First-principles data

In experiments on GaP (P63mc), the band gap is 2.19 eV (nanostructure, film, 10 K, photoluminescence excitation). DD-RSH-CAM predicts that hexagonal gallium phosphide (P = 2 GPa) has a calculated E$_{gap}$ of 2.22 eV.